- Ta₄Al₂₃ intermetallic (P6₃/mmc): r2SCAN meta-GGA lowest optical phonon at the zone centre (negative if imaginary) 55.96 cm⁻¹
- Cu₂NiSn intermetallic (P4/mmm): HISS lowest optical phonon at the zone centre (negative if imaginary) 121.0 cm⁻¹
- CaGaSbS (R3m): PET-OMat-S (machine-learned potential) lowest optical phonon at the zone centre (negative if imaginary) 50.00 cm⁻¹
- Cr₂Hf₂C₃ (chromium hafnium carbide) (C2/m): PET-OMat-S (machine-learned potential) lowest optical phonon at the zone centre (negative if imaginary) 118.0 cm⁻¹
- NaBaCoH₆ (sodium barium cobalt hydride) (F4̄3m): vdW-DF2 lowest optical phonon at the zone centre (negative if imaginary) 104.3 cm⁻¹
- Tl2SnCl6 (Fm-3m), +0.75% biaxial strain in the (001) plane: DFT (PBEsol) lowest optical phonon at the zone centre (negative if imaginary) -30.45 cm⁻¹, mean electronic relative permittivity 4.023, long-wavelength refractive index (mean over directions) 2.006 [measured: unstrained Tl2SnCl6 (Fm-3m): refractive index 1.886 (powder, at 589 nm, grain immersion in white light)]
- HfZrIrCo intermetallic (F4̄3m): DFT (PBEsol) (remark: not the ground state) lowest optical phonon at the zone centre (negative if imaginary) 104.3 cm⁻¹
- half-Heusler PbPdZr: DFT-LDA (remark: doubtful: the cell isn't fully relaxed) lowest optical phonon at the zone centre (negative if imaginary) 153.3 cm⁻¹